Simulation summary

Crystal & Symmetry & Case & measured & Method & Remark & Result \\
\hline
ordered Cd$_{0.75}$Zn$_{0.25}$Se & P3m1 & -2.25% (0001) biaxial strain, out-of-plane dimension fixed & - & Stillinger-Weber (force field) & - & strain energy 12.45 meV atom⁻¹; ⟨σ$_∥$⟩ (tension positive) -3.495 GPa \\
ordered Hf$_{0.8}$Ti$_{0.2}$C & Immm & - & - & MACE-MPA-0 (machine-learned potential) & without LO-TO splitting & highest phonon wavenumber at q = 0 (without LO–TO splitting) 662 cm⁻¹ \\
Bi5PSe3Te3 & P3m1 & - & - & rVV10 & - & Voigt–Reuss–Hill shear modulus 22.24 GPa; E$_{VRH}$ 56.12 GPa; C11 78.97 GPa; C12 23.54 GPa; C13 26.97 GPa; C33 48.44 GPa \\
LaYGa2O6 & R32 & - & - & SCAN & doubtful: it includes the strain energy of another functional's geometry & enthalpy of formation -3.00 eV atom⁻¹ \\
ordered Si$_{0.375}$Ge$_{0.625}$ & P$\bar{4}$3m & - & - & r²SCAN & - & minimum optical phonon frequency ω$_{min}$ at the Γ point (imaginary modes negative) 94.55 cm⁻¹ \\
MoO$_3$-II & P2$_1$/m & - & - & rev-vdW-DF2 & - & energy per atom referenced to the Cmcm structure -17.29 meV atom⁻¹ \\
K$_2$S$_3$ & Cmc2$_1$ & -3% (001) biaxial strain & unstrained K2S3 (Cmc21): volume 27.08 Å³/atom (diffraction) & r2SCAN+D3(BJ)-ATM & - & mean atomic volume 25.7 A^3/atom \\
Si$_3$GeN$_4$SeO & P1 & P1 chemical order, 38% hetero-pairs & - & HSE06 & doubtful: it includes the strain energy of another functional's geometry & total energy with respect to the P1 configuration with 46% unlike-atom pairs 5.812 meV atom⁻¹ \\